Task: estimate the LDA+U result for Ga2CrTe4 (space group P-3m1).
Answer: electronic density of states near the Fermi level (within about 0.2 eV) 0.317 states/eV per atom, electron spin polarization in an energy window around EF 57.56 % and maximum local spin moment 3.775 Bohr magnetons

Task: estimate the r2SCAN meta-GGA result for TaScSr2O6 (space group I4/m) (remark: without LO-TO splitting).
Answer: highest Γ-point phonon frequency 841 cm⁻¹

Q: What does LDA (VWN) give for In2Ga2P3As (space group Cmm2)?
A: The calculated VBM–CBM gap is 0.4 eV.

Q: What does HSE12s give for TiCu2As2 (space group P-3m1) (lattice fixed to that of Cu2HfAs2)?
A: The calculated VBM–CBM gap is 0.0 eV.

Q: What does r2SCAN meta-GGA give for KNaSe (space group F-43m)?
A: The atomic volume is 32 A^3/atom.
Experimentally, KNaSe (Pnma) has a volume of 28.00 Å³/atom (diffraction).

Task: estimate the r2SCAN meta-GGA result for CuRuP (space group F-43m).
Answer: E_form -0.3 eV per atom

Task: estimate the sX-LDA result for AgC4N3 (space group Ima2).
Answer: calculated VBM–CBM gap 4.5 eV

Task: estimate the DFT-LDA result for ZnGeN2 (space group I-42d) (-0.5% equibiaxial strain in (001)).
Answer: atomic volume 11 A^3/atom
Experiment gives unstrained ZnGeN2 (Pna21) a volume of 11.40 Å³/atom (diffraction).

Task: estimate the r2SCAN+SOC result for Cu5Ge (space group C2/m).
Answer: atomic volume 12 A^3/atom

Task: estimate the r2SCAN+rVV10 result for ordered Mo0.5W0.5O3 (space group P4/n) (remark: doubtful: the cell and its end members may not have kept one structure).
Answer: energy relative to the composition-weighted average of WO3 and MoO3 in their P4/ncc forms 4.763 meV atom⁻¹

Task: estimate the MACE-MPA-0 (machine-learned potential) result for ordered In0.25Ga0.25Al0.5N (space group Amm2).
Answer: atomic volume 12 A^3/atom

Q: What does DFT-LDA give for Au2MoZr3 (space group P4/mmm)?
A: The electronic density of states near the Fermi level (within about 0.2 eV) is 0.925 states/eV per atom.